{"compound": "cuprite (Cu2O)", "system": "+3% isotropic strain within the (111) plane", "method": "RS-DDH", "computed E_g^dir [eV]": 1.503, "experiment": "unstrained Cu2O (cuprite, Pn-3m): band gap = 2.17 eV"}
{"compound": "CdHgZn2S4", "space_group": "I-4", "method": "Stillinger-Weber (force field)", "volume per atom [A^3/atom]": 22.3}
{"compound": "Fe2Zn3", "space_group": "P-3m1", "method": "PET-OMat-S (machine-learned potential)", "bulk elastic modulus [GPa]": 89}
{"compound": "CTiV", "space_group": "#109", "method": "r2SCAN", "computed band gap [eV]": 0.00}